Calculated properties

* Ga4Al2O9 (P-1, no. 2): r²SCAN average volume per atom 10.1 Å³ per atom
* GdCo4Sn6 (I-42m, no. 121): r²SCAN average volume per atom 18.9 Å³ per atom
* HfNb3 (Immm, no. 71): r²SCAN average volume per atom 18.9 Å³ per atom
* K3NaFe2O8 (P-3m1): r²SCAN average volume per atom 15.4 Å³ per atom
* δ′-strontium metasilicate (P21/c, no. 14): r²SCAN average volume per atom 13.7 Å³ per atom; vs experimental value: SrSiO3 (C2/c): volume = 14.92 Å³/atom (293 K, diffraction)
* half-Heusler LiCaAs: r²SCAN average volume per atom 24.5 Å³ per atom
* monoclinic gallium(III) oxide: HSE06 average volume per atom 10.5 Å³ per atom; vs experimental value: volume = 10.44 Å³/atom (273 K, diffraction)
* Pt3Pb2Se2 (R-3m, no. 166), treated as non-magnetic: r2SCAN+rVV10 average volume per atom 22.0 Å³ per atom
* rocksaline MgWN2: r²SCAN average volume per atom 9.7 Å³ per atom
* TmCuMo2O8 (C2/c): r²SCAN average volume per atom 11.3 Å³ per atom
* LaUN2 (R-3m): r²SCAN average volume per atom 16.3 Å³ per atom
* Cd5OS4 (P21, no. 4): r2SCAN+rVV10 average volume per atom 22.9 Å³ per atom
* NaSrAs (P-62m, no. 189): r²SCAN average volume per atom 27.1 Å³ per atom; vs experimental value: volume = 27.04 Å³/atom (diffraction)
* Y15C19 (P4/mnc, no. 128): r²SCAN average volume per atom 15.2 Å³ per atom
* cubic sodium tungsten bronze (NaWO3): r²SCAN average volume per atom 11.7 Å³ per atom; vs experimental value: volume = 11.41 Å³/atom (diffraction)
* Na2NiVF7 (Imma, no. 74): r2SCAN+U average volume per atom 12.5 Å³ per atom
* ScZr6N8 (Fm-3m, no. 225): r²SCAN average volume per atom 12.5 Å³ per atom
* cubic ruthenium diselenide: r²SCAN average volume per atom 17.7 Å³ per atom; vs experimental value: volume = 17.41 Å³/atom (diffraction)
* CaNi2P4 (Fddd, no. 70): r²SCAN average volume per atom 16.1 Å³ per atom
* MnCo5Ga6 (Immm): r²SCAN average volume per atom 12.1 Å³ per atom
* InGaSeS2 (Cmc21, no. 36): HSE06+D3 average volume per atom 22.5 Å³ per atom
* ordered SnSe0.5S0.5 (Pmc21, no. 26): r2SCAN+rVV10 average volume per atom 25.9 Å³ per atom
* Ni8Ir (I4/mmm): r²SCAN average volume per atom 11.0 Å³ per atom
* Rh2ZrGa (I4/mmm, no. 139): r²SCAN average volume per atom 15.5 Å³ per atom